First-principles data

We ran SevenNet-l3i5 (machine-learned potential) on HfVO4 (space group P-421m) and found that its c44 is 75.72 GPa, its Voigt-Reuss-Hill Poisson ratio ν_VRH is 0.324, its speed of sound (longitudinal, polycrystalline) is 6.723 km s⁻¹, its speed of sound (shear waves, polycrystal) is 3.433 km s⁻¹ and its Debye temperature from elastic constants is 507.5 K.
When RuCoAl₂ (space group P4/mmm) is calculated with PBEsol, the E_f is -0.60 eV atom⁻¹.
We ran PBEsol on PbSn₄S₅ (space group I4/mmm) and found that its E_f is -0.47 eV atom⁻¹.
When WTeO6 (space group P21) is calculated with r²SCAN, the V/N is 13.0 A^3/atom.
When titanium orthosilicate (space group P2) (-3.6% strain applied along the [010] axis) is calculated with PBEsol (remark: doubtful), the hole effective mass (harmonic mean over directions) is 2.156 m₀.
When YAuAs₂ (space group P4/nmm) is calculated with revTPSS, the V/N is 19.9 A^3/atom.
When TiMnSn (space group P321) is calculated with PBE, the largest atomic spin magnetic moment is 2.770 μ_B.
We ran PET-OMat-S (machine-learned potential) on NbSiC₂ (space group R3m) and found that its V/N is 12.5 A^3/atom.
We ran PBEsol+D3(BJ) on antifluorite dilithium telluride and found that its V/N is 21.2 A^3/atom. In the lab, it shows a volume of 22.93 Å³/atom (diffraction).
We ran PBEsol on In₅Al₂GaSe₈ (space group C2) and found that its V/N is 25.3 A^3/atom.
We ran GFN1-xTB (tight binding) on Si₂CGe (space group R3m) and found that its V/N is 16.6 A^3/atom.
When TiNbGe₄ (space group Amm2) is calculated with PBEsol+SOC, the DOS near EF (about ±0.2 eV) is 0.562 states/eV per atom.
We ran PBEsol on YScAlN₃ (space group P3m1) (remark: doubtful: the gap is so narrow that the bands may be inverted) and found that its CBM effective mass is 0.27 m₀.
When CoNi3O4 (space group P2/m) (-1.5% uniaxial strain along [100]) is calculated with rigid-ion Morse (force field), the E(ε) − E(0) is 1.865 meV atom⁻¹ and the stress along the uniaxial loading direction (positive for tension) is -4.295 GPa.
When Ba₈As₄OH₂ (space group I4/mmm) (+1% strain applied along the [001] axis) is calculated with SevenNet-0 (machine-learned potential), the V/N is 32.2 A^3/atom.
We ran rigid-ion Morse (force field) on monoclinic zirconium(IV) oxide (space group P2₁/c) and found that its V/N is 11.8 A^3/atom. Experimentally, ZrO2 (P21/c) has a volume of 11.88 Å³/atom (diffraction).